DFT results

crystal, symmetry, case, functional, remark, result, observed
beta-La, -, -, PBEsol, -, avg. Fermi velocity vF 4.673 10⁵ m/s; Hill shear modulus 16.76 GPa; VRH-averaged elastic modulus E 42.08 GPa; ΔE vs. HCP -35.88 meV per atom; Hill-averaged Poisson ratio 0.255; polycrystalline longitudinal sound velocity 2.720 km/s, "Poisson's ratio = 0.28 (fcc, polycrystal, derived from measured elastic moduli); La (dhcp, P63/mmc): shear modulus = 14.9 GPa; La (hcp, P63/mmc): Young's modulus = 38.4 GPa; La (α, P63/mmc): longitudinal speed of sound = 2770 m/s"
ordered Zr0.5Ti0.5Si, No. 47, -, PET-OMat-S (machine-learned potential), -, Hill shear modulus 34.13 GPa; VRH-averaged elastic modulus E 93.15 GPa; Hill-averaged Poisson ratio 0.365; polycrystalline longitudinal sound velocity 5.707 km/s; polycrystalline transverse sound velocity 2.634 km/s; Debye temperature ΘD from the average sound velocity 347.2 K, -
GeCrTe3, -, nanosheet, PBEsol, -, CBM depth below vacuum 4.69 eV, -
Ba2NF, No. 164, "(0001) in-plane biaxial strain of +4.5%, no out-of-plane cell relaxation", GLLB-SC, doubtful, hole effective mass mh* harmonically averaged over directions 4.550 mₑ, -
beta-Si3N4, -, +0.75% isotropic strain within the (0001) plane, PET-MAD-S 1.6 (machine-learned potential), -, average volume per atom 10.5 Å3/atom, "unstrained Si3N4 (P63/m): volume = 10.39 Å³/atom (150 K, diffraction)"
Ba3TiO5, No. 140, -, HSEsol, -, calculated Eg^dir 4.079 eV, -
Al4NAs2Sb, No. 25, -, PBEsol, -, DOS near EF (about ±0.2 eV) 0.073 states/eV per atom, -
InGa3AlN5, No. 44, -, SevenNet-0 (machine-learned potential), -, ΔEf -0.55 eV/atom, -
LiNb2O5, No. 59, -, PBE+D3(BJ), -, ΔEf -2.48 eV/atom, -
marcasite-type OsSb2, -, "+2% strain along [100], no Poisson relaxation", PBEsol, without LO-TO splitting, highest Γ-point phonon frequency 227 1/cm, -
ordered Mg0.6Zn0.4S, No. 139, -, SevenNet-l3i5 (machine-learned potential), -, lowest optical phonon frequency at Γ (imaginary shown as negative) -72.39 1/cm, -
HfSi2O6, No. 21, -2.4% isotropic strain within the (100) plane, WC, -, strain energy per atom 8.241 meV per atom; mean in-plane stress (negative in compression) -3.194 GPa, -